First-principles data

monoclinic Al$_{3}$Ga$_{2}$As$_{5}$ (space group C2) / HSE / computed maximum bandgap in the neighbourhood of the Fermi energy 2.079 eV / computed highest occupied to lowest unoccupied eigenvalue gap 2.079 eV
beta-bismuth niobate, molybdenum dopant on a niobium site (site 2 of 2), 1-in-4 replacement / HSE / computed maximum bandgap in the neighbourhood of the Fermi energy 2.616 eV / computed highest occupied to lowest unoccupied eigenvalue gap 0.000 eV [experiment: BiNbO4 (P-1): optical gap = 3.36 eV (at an unstated temperature, by diffuse reflectance, on a polycrystal)]
6H-silicon carbide (space group P6$_{3}$mc) / SCAN+rVV10 / computed maximum bandgap in the neighbourhood of the Fermi energy 2.360 eV / computed highest occupied to lowest unoccupied eigenvalue gap 2.360 eV [experiment: band gap = 3.03 eV (6H)]
monoclinic PtSn$_{4}$S$_{9}$Se (space group Cm) / DD-RSH-CAM / computed maximum bandgap in the neighbourhood of the Fermi energy 2.495 eV / computed highest occupied to lowest unoccupied eigenvalue gap 2.495 eV
orthorhombic yttrium scandate (YScO$_{3}$) (space group Pnma), gold dopant on a scandium site, 1-in-8 replacement / HSE / computed maximum bandgap in the neighbourhood of the Fermi energy 2.238 eV / computed highest occupied to lowest unoccupied eigenvalue gap 1.706 eV / net spin magnetisation per cell 2 Bohr magnetons / maximum local spin moment 0.954 Bohr magnetons [experiment: YScO3 (amorphous): band gap = 6.0 eV (film)]
orthorhombic Al$_{5}$N$_{3}$O$_{3}$ (space group Pmm2), neutral missing oxygen atom (2-fold site), supercell size: 44 atoms / HSE / computed maximum bandgap in the neighbourhood of the Fermi energy 3.487 eV / computed highest occupied to lowest unoccupied eigenvalue gap 3.487 eV
tetragonal gallium(III) selenide (Ga$_{2}$Se$_{3}$) (space group I4$_{1}$md) / CAM-B3LYP / computed maximum bandgap in the neighbourhood of the Fermi energy 5.450 eV / computed highest occupied to lowest unoccupied eigenvalue gap 5.450 eV [experiment: Ga2Se3 (phase not stated): band gap = 1.9 eV]
orthorhombic mercuric oxide, gold dopant on a mercury site, 1-in-16 replacement / HSE06+D3(BJ) / computed maximum bandgap in the neighbourhood of the Fermi energy 1.423 eV / computed highest occupied to lowest unoccupied eigenvalue gap 1.423 eV / net spin magnetisation per cell 1 Bohr magnetons / maximum local spin moment 0.424 Bohr magnetons [experiment: undoped HgO (montroydite, Pnma): band gap = 1.9 eV]
antiperovskite Rb3AuO (space group Pm-3m), neutral H interstitial, 40-atom cell / HSE / computed maximum bandgap in the neighbourhood of the Fermi energy 0.424 eV / maximum local spin moment 0.087 Bohr magnetons
In4Al2P5As (space group Pmm2) / r²SCAN / computed maximum bandgap in the neighbourhood of the Fermi energy 1.327 eV / computed highest occupied to lowest unoccupied eigenvalue gap 1.327 eV
monoclinic Zn$_{2}$GeSiN$_{4}$ (space group Pm), neutral antisite silicon on the germanium sublattice, supercell size: 32 atoms / DSH / computed maximum bandgap in the neighbourhood of the Fermi energy 2.743 eV / computed highest occupied to lowest unoccupied eigenvalue gap 2.743 eV
orthorhombic lanthanum gallate, yttrium dopant on a lanthanum site, 25% Y doping / HSE / computed maximum bandgap in the neighbourhood of the Fermi energy 5.448 eV / computed highest occupied to lowest unoccupied eigenvalue gap 5.448 eV [experiment: undoped LaGaO3 (Pnma): band gap = 4.4 eV]